formula & space group & case & functional & remark & calculated bandgap energy [eV] & measured \\
\hline
SnSi$_3$C$_4$ & Pmm2, no. 25 & - & HSE & doubtful: the step to a band edge, which was taken from another method's bands, may not hold here & 0.27 & - \\
lautite (CuAsS) & - & +1.5% biaxial strain in the (001) plane & GGA-PBEsol & - & 0.00 & - \\
orthorhombic LaBO$_3$ & - & at 1.5 GPa & GGA-PBEsol & - & 4.81 & - \\
Sn$_2$Ge$_3$SiN$_8$ & C2/m, no. 12 & -0.8% uniaxial strain along [100] & HSE06@PBE & - & 2.08 & - \\
CdZn2S3 & P3m1 & - & PBE0 & - & 3.12 & - \\
WTe$_2$ & R3m, no. 160 & - & SCAN & - & 1.04 & WTe2 (6-layer polytype, Pmn21): band gap = 0.03 eV (film, doped, 2 layers, 10 K, ARPES) \\
LuGaO$_3$ & R3c, no. 161 & - & HSE06@PBE & - & 5.61 & - \\
SnSi$_3$ & R3m, no. 160 & +1.5% biaxial strain in the (0001) plane, other dimensions held & HSE & - & 0.51 & - \\
HfZr$_3$N$_4$ & P$\bar{6}$m2, no. 187 & -2.25% biaxial strain in the (0001) plane, other dimensions held & GGA-PBEsol & - & 0.00 & - \\
ZrSn$_2$S$_6$ & - & nanosheet & GGA-PBE & - & 0.96 & - \\
W$_4$S$_5$Se$_3$ & Cm, no. 8 & +3% biaxial strain in the (100) plane & PBE+D3(BJ) & - & 0.57 & - \\
Al3SbAs2 & Imm2 & - & HSE06@PBE & - & 1.64 & - \\
In$_2$GaAs$_3$ & P3m1, no. 156 & - & HSE & - & 0.35 & - \\
Li$_2$TaNbO$_6$ & R3, no. 146 & - & GW (G0W0@PBE) & - & 5.04 & - \\
Bi$_4$AsO$_4$I & C2/m, no. 12 & +1.5% uniaxial strain along [001], other dimensions held & r2SCANh & - & 0.93 & - \\
GaAl$_2$As$_3$ & I$\bar{4}$m2, no. 119 & - & GW (G0W0@PBE) & - & 1.93 & - \\
MgZn$_2$O$_3$ & Imm2, no. 44 & -1.6% biaxial strain in the (001) plane & PBE+U & - & 2.00 & MgZn2O3 (alloy, P63mc): band gap = 3.99 eV (film, optical transmission) \\
PbSeO$_3$ & - & nanosheet, +0.75% biaxial strain in its plane & PBE0@PBE & - & 5.63 & - \\
CaTi$_2$S$_4$ & Imma, no. 74 & - & r²SCAN & - & 0.00 & - \\
altaite (PbTe) & - & +1% biaxial strain in the (001) plane & PBE0 & - & 1.75 & unstrained PbTe (rock salt, Fm-3m): band gap = 0.31 eV (300 K) \\
SnTeO$_4$ & Cmmm, no. 65 & - & PBE0@PBE & - & 2.12 & - \\
Sn$_5$C$_4$Ge & R3m, no. 160 & at 2.5 GPa & AM05 & - & 0.00 & - \\
ferroelectric LiTaO3 & R3c & - & r²SCAN & - & 4.36 & band gap = 4.71 eV (UV absorption edge) \\
InGaScAlO$_6$ & R3, no. 146 & -3% uniaxial strain along [0001] & LDA & - & 2.77 & - \\
Sn$_2$LaNbO$_6$ & C2/m, no. 12 & - & SCAN & - & 1.92 & - \\
PbSe & Cmcm, no. 63 & - & rev-vdW-DF2 & - & 0.73 & PbSe (Fm-3m): band gap = 0.26 eV (295 K, optical absorption edge) \\
PtIrGeSi & Pmn21 & +2% uniaxial strain along [010] & GGA-PBE & - & 0.00 & - \\
GeSi$_4$C$_5$ & I$\bar{4}$m2, no. 119 & +1.6% biaxial strain in the (001) plane & PBE+D3(BJ) & - & 1.36 & - \\
InAl$_3$Sb$_4$ & Pmm2, no. 25 & -1.5% biaxial strain in the (100) plane & TASK & - & 1.58 & - \\
Al$_3$AsSb$_2$ & P3m1, no. 156 & +1.5% uniaxial strain along [11-20] & GGA-PBE & doubtful: the gap is so narrow that the bands may be crossed or inverted & 0.07 & - \\
Ru$_3$Zr$_2$N$_5$ & R$\bar{3}$m, no. 166 & - & r²SCAN & - & 0.00 & - \\
Bi$_3$SbSeTe$_5$ & Pm, no. 6 & -2.4% uniaxial strain along [100], other dimensions held & PBE+D3(BJ) & - & 0.20 & - \\